Task: estimate the DFT-LDA result for InGaN2 (Pmc21).
Answer: calculated minimum vertical band gap 0.628 eV
Experiment gives In0.5Ga0.5N (alloy, wurtzite, P63mc) a band gap of 1.75 eV (film, 295 K, optical absorption).

Task: estimate the rVV10 result for MnFeS2 (P-4m2, No. 115) (remark: doubtful).
Answer: elastic modulus C13 18.29 GPa, elastic modulus C33 32.36 GPa, elastic modulus C44 10.39 GPa, largest atomic spin magnetic moment 2.882 μ_B and ν (Hill average) 0.240

Q: What does r²SCAN give for TiAuAl (F-43m, No. 216)?
A: The m_e* is 0.74 mₑ.

Task: estimate the EAM (force field) result for Zr3Fe (P4/mmm, No. 123).
Answer: bulk elastic modulus 114 GPa

Q: What does GGA-PBEsol give for a neutral F vacancy defect (site 1 of 2) in NbS2F2 (P-1, No. 2) (supercell of 30 atoms)?
A: The net spin magnetization integrated over the cell is 1 μ_B and the largest atomic spin magnetic moment is 0.795 μ_B.

Task: estimate the GGA-PBEsol result for the (010) surface of HfTiSi (Pnma) (3.6 Å film).
Answer: calculated E_gap 0.00 eV

Task: estimate the HSE12s+SOC result for Ca4MgIn3 (R-3m, No. 166).
Answer: DOS near E_F (about ±0.4 eV) 0.417 states/eV per atom

Q: What does GGA-PBEsol give for La3NbBi5 (P63/mcm, No. 193)?
A: The E_form is -0.73 eV/atom.

Q: What does GGA-PBEsol give for Pd2NiSn4 (R-3m, No. 166)?
A: The DOS near E_F (about ±0.4 eV) is 0.382 states/eV per atom.

Task: estimate the r²SCAN result for ordered Ga0.5Al0.5N (Pna21, No. 33).
Answer: calculated minimum vertical band gap 3.587 eV

Task: estimate the ωB97X result for Ge-site Pt in GeBi2Te4 (R-3m, No. 166) (sublattice concentration 1/4) (remark: doubtful).
Answer: calculated maximum bandgap in the neighbourhood of the Fermi energy 4.091 eV and calculated ε(lowest unoccupied) − ε(highest occupied) 4.091 eV
Experiment gives undoped GeBi2Te4 (R-3m) a band gap of 0.2 eV.

Task: estimate the SCAN result for the (0001) facet of RhCu2 (P-3m1, No. 164) (18.8 Å thick film).
Answer: calculated E_gap 0.00 eV

Task: estimate the HSE result for neutral Zn on the La site in CaLa2Zn3 (P4/mmm, No. 123) (supercell of 24 atoms).
Answer: DOS near E_F (about ±0.4 eV) 0.645 states/eV per atom

Task: estimate the HSE12s result for the (100) surface of RhAg8 (I4/mmm) (8.5 Å film) (remark: doubtful).
Answer: vacuum work function 3.97 eV

Task: estimate the HSE result for Mg2SnSiAs4 (I-4).
Answer: Hill shear modulus 28.90 GPa, isotropic Young's modulus in the Voigt–Reuss–Hill (VRH) scheme 74.69 GPa, MgSiAs2–MgSnAs2 mixing energy (I-42d endmembers as reference) 3.625 meV/atom, ν (Hill average) 0.292, polycrystalline longitudinal sound velocity 4.933 km s⁻¹ and transverse wave speed c_T in a polycrystalline solid 2.672 km s⁻¹

Q: What does GGA-PBEsol give for Zn-site Ga in Ag2ZnCl4 (I-4, No. 82) (sublattice concentration 1/5)?
A: The net spin magnetization integrated over the cell is 0.926 μ_B and the largest atomic spin magnetic moment is 0.254 μ_B.

Q: What does HSE12s give for Zn-site In (6-fold site) in Zn2VO4 (Imma, No. 74) (sublattice concentration 1/8) (remark: doubtful)?
A: The calculated maximum bandgap in the neighbourhood of the Fermi energy is 1.053 eV.

Task: estimate the GGA-PBEsol result for VZn2CdGa3 (C2/m).
Answer: transverse wave speed c_T in a polycrystalline solid 2.812 km s⁻¹ and θ_D^el 366.4 K

Task: estimate the PBEsol+DMFT result for LaMnAl3 (Pm-3m, No. 221).
Answer: calculated E_gap 0.00 eV

Q: What does r²SCAN give for the (110) facet of Cs2KRhCl6 (Fm-3m, No. 225) (7.4 Å thick film)?
A: The electron affinity is 3.59 eV.

Task: estimate the r²SCAN result for Pb-site Ga (site 2 of 7) in Pb7S3Se3Te (P1, No. 1) (sublattice concentration 1/14) (remark: doubtful: the cells may differ in a second way, such as a distortion that only some of them made, so their differences needn't come from the stated change).
Answer: average bond length at the dopant site (6 nearest neighbors) 2.958 Å

Task: estimate the SevenNet-0 (machine-learned potential) result for LuAlH4F2 (I4/mmm, No. 139).
Answer: E_form -1.31 eV/atom

Q: What does HSE give for Yb2NbAsO8 (I-4m2, No. 119)?
A: The θ_D^el is 409.8 K.

Task: estimate the HISS result for the (100) facet of Sr2Ni3 (Immm, No. 71) (4.2 Å thick film) (remark: doubtful: it includes the strain energy of another functional's geometry).
Answer: specific surface energy 0.82 J/m2